MACE-MPA-0 (machine-learned potential) gives a neutral vacancy on the O sublattice (V$_{\mathrm{O}}$) (site 4 of 4) in Nb1 O4 Sc1 (space group Pmc2$_{1}$) (24-atom cell, from the pure elements) a ΔE$_{f}$ of 4.42 eV.
r²SCAN gives a neutral Ni vacancy in CoNiCuAl (space group I-4m2) (32-atom cell, from the pure elements) (remark: doubtful: it includes the strain energy of another functional's geometry) a ΔE$_{f}$ of 0.95 eV.
PBE+U gives Ni2 O8 Si1 Ti1 Zn2 (space group Imm2) a magnetic moment per atom of 0.29 Bohr magnetons per atom.
MACE-MPA-0+D3(BJ) (machine-learned potential) predicts that Ba1 O6 Sr1 Ti2 (space group I4mm) has a formation energy from the elements of -3.35 eV per atom.
PET-OMat-S (machine-learned potential) gives the (010) Co3 Ni1 Si2 surface (space group P2$_{1}$/m) (7.3 Å film) an E$_{surf}$ of 2.28 J m-2.
PBE predicts that the (11-20) surface of AlBN2 (space group P3m1) (4.3 Å film) has an E$_{surf}$ of 1.44 J m-2.
r²SCAN gives P substituting for N (site 2 of 4) in Nb4WCN4 (space group P3m1) (1 in 16) an electronic density of states near the Fermi level (within about 0.4 eV) of 0.217 states/eV per atom.
PBE gives a sheet of InS a CBM depth below vacuum of 4.65 eV.
PBE gives a neutral Cr vacancy in CuCr2S4 (space group I41/amd) (28-atom cell) an electronic density of states near the Fermi level (within about 0.4 eV) of 0.480 states/eV per atom, a spin polarisation in the vicinity of the Fermi level of 68.69 %, a total spin magnetic moment of the cell of 14.51 μB and a maximum atom-resolved spin moment of 2.451 μB.
r²SCAN predicts that the (11$\bar{2}$0) Al1 Cu2 In1 O4 surface (space group P$\bar{3}$m1) (7.8 Å film) has an E$_{surf}$ of 0.91 J m-2.
PBE gives the (010) In2 Ni3 Sb2 surface (space group Cm) (8.1 Å film) an electron work function of 4.39 eV.
PBE predicts that a 2D form of S5 Se1 Zr3 has a computed band gap of 0.96 eV.
PBEsol gives the (010) Ge2 Ni1 Pt1 surface (space group Pmc2$_{1}$) (11.9 Å film) an electronic density of states near the Fermi level (within about 0.2 eV) of 0.538 states/eV per atom.
WC predicts that Ga substituting for Pd in Pd (space group Fm-3m) (1 in 27) (remark: doubtful) has an electronic density of states near the Fermi level (within about 0.4 eV) of 1.429 states/eV per atom.
PBEsol gives In1 N5 Sc4 (space group R$\bar{3}$m) a bulk modulus of 207 GPa.
PBEsol predicts that In-site Si (Si$_{\mathrm{In}}$) in CuPt-ordered InAlP$_{2}$ (space group R3m) (1 in 7) (remark: doubtful: it includes the strain energy of another functional's geometry) has a ΔE$_{sub}$ of 0.66 eV.
PBEsol predicts that the (11-20) surface of LiBiO3 (space group R-3c) (8.1 Å film) has an E$_{vac}$ − E$_{VBM}$ of 7.16 eV.
PBEsol predicts that a 2D form of Cd1 Cl8 Pb1 Sn2 (remark: doubtful: it includes the strain energy of another functional's geometry) has a formation energy from the elements of -1.06 eV per atom.
LDA gives a neutral vacancy on the Te sublattice (V$_{\mathrm{Te}}$) in a sheet of Mo1 Se1 Te1 (36-atom cell) (remark: doubtful) an E$_{vac}$ − E$_{VBM}$ of 5.58 eV.
MACE-MPA-0 (machine-learned potential) gives Bi2 O6 Sr1 (space group P$\bar{3}$1m) an average volume per atom of 16.8 Å³/atom. Experimentally, it has a volume of 15.77 Å³/atom (diffraction).
PBEsol gives N-site S (S$_{\mathrm{N}}$) (next to 6 Zr) in Hf1 N4 Zr3 (space group Pm$\bar{3}$m) (1 in 32) (remark: doubtful) a ΔE$_{sub}$ of 2.52 eV.
PW91 gives a sheet of GeBi2Te4 (space group R-3m) (1 layer) a CBM depth below vacuum of 3.62 eV.
PBE gives the (11-20) surface of MgZn3S2Te2 (space group P3m1) (6.3 Å film) a mean nearest-neighbor separation of 2.439 angstrom, a distance between the top and bottom atomic planes of the slab of 4.816 angstrom and a shortest interatomic contact of 2.263 angstrom.
PET-OMat-S (machine-learned potential) gives the (11$\bar{2}$0) C4 Si3 Sn1 surface (space group P3m1) (8.0 Å film) an E$_{surf}$ of 1.91 J m-2.
PBEsol gives O6 Pb1 Sr1 Ti2 (space group I$\bar{4}$2m) a density of 6.770 g/cm3, a mean nearest-neighbor separation of 2.097 angstrom, an a-axis length of 5.518 angstrom, a unit cell dimension c of 7.840 angstrom, a mean Sr–neighbor distance (12 nearest neighbors) of 2.765 angstrom and a mean Pb–neighbor distance (12 nearest neighbors) of 2.765 angstrom.
r²SCAN predicts that Co1 Fe1 Ni1 (space group I4mm) has an electronic density of states near the Fermi level (within about 0.2 eV) of 0.782 states/eV per atom, a Fermi-surface average of v$_{F}$ of 3.314 10⁵ m/s, a spin polarisation in the vicinity of the Fermi level of -68.16 % and a maximum atom-resolved spin moment of 2.869 μB.
r²SCAN gives the (010) Al1 Ga3 N3 P1 surface (space group Cm) (5.0 Å film) an E$_{surf}$ of 1.17 J m-2.
PBEsol gives the (11$\bar{2}$0) As1 I1 Mg2 surface (space group P3m1) (4.1 Å film) an E$_{vac}$ − E$_{VBM}$ of 5.10 eV.
PBE gives the (11-20) surface of Pb5S4Se (space group R-3m) (8.6 Å film) a CBM depth below vacuum of 3.32 eV.
PBEsol gives a neutral Ti antisite on the Nb site (Ti$_{\mathrm{Nb}}$) (site 1 of 2) in Al9 Nb3 Ti4 (space group P4/mmm) (32-atom cell) an average outward movement of the atoms coordinating the defect site of -0.009 angstrom and a maximum host-atom displacement of 0.016 angstrom.
PET-OMat-S (machine-learned potential) gives Hf1 N5 Ti1 Zr3 (space group Imm2) an average volume per atom of 11.6 Å³/atom.
r²SCAN gives Cr1 Nb1 P2 W2 (space group P4mm) a formation energy from the elements of -0.23 eV per atom.